We ran r²SCAN on Ge1 Mo1 Si1 [P3_212] (+1.5% biaxial strain in (0001), no Poisson relaxation) (remark: without LO-TO splitting) and found that its highest-frequency Γ mode without LO–TO splitting is 348 cm-1.
Measurements on LaH2 (Fm-3m) find a plasma energy of 3.88 eV (film, ellipsometry). We ran PBEsol on fluorite-type LaH2 [Fm-3m] and found that its DOS within ~0.4 eV of E_F is 0.311 states/eV per atom, its unscreened plasma energy averaged over polarisation directions is 3.932 eV and its directionally averaged resistivity–mean free path product is 16.83 10⁻¹⁶ Ω m².
We ran PBEsol on Mg1 Se3 Zn2 [P3m1] and found that its electron effective mass is 0.11 m_e.
When Ta1 W2 [Fd-3m] is calculated with SOGGA, the DOS within ~0.2 eV of E_F is 0.892 states/eV per atom.
When C1 Ge3 Pb2 [Imm2] is calculated with PBEsol, the volume per atom is 23.5 A^3/atom.
We ran HISS on B19 MoRh [Pmma] and found that its lowest zone-centre optic mode frequency (negative when imaginary) is -113.7 cm-1.
We ran AM05 on Ga1 Li3 [Fm-3m] (at 3 GPa) and found that its DOS within ~0.2 eV of E_F is 0.373 states/eV per atom and its average Fermi velocity is 8.439 10⁵ m/s.
We ran HSE06 on B2 Co1 Mn3 [Fmm2] and found that its net magnetic moment μ is 1.99 μB per atom.
We ran PBEsol on SrGeF6 [R-3] and found that its formation energy from the elements is -3.08 eV per atom.
We ran PET-OMat-S (machine-learned potential) on La3 S8 Y1 [P1] and found that its VRH shear modulus G is 18.98 GPa, its Young's modulus (Voigt–Reuss–Hill average) is 51.55 GPa, its ν (Hill average) is 0.358, its polycrystalline longitudinal sound velocity is 4.575 km/s, its v_t (polycrystal) is 2.152 km/s and its Θ_D (elastic) is 244.3 K.
When Al1 Au6 Zr1 [P4/mmm] is calculated with r²SCAN, the volume per atom is 17.8 A^3/atom.
We ran HISS on Al2 Ga3 N4 P1 [Cm] ((010)-plane biaxial strain: +2%) and found that its volume per atom is 12.5 A^3/atom.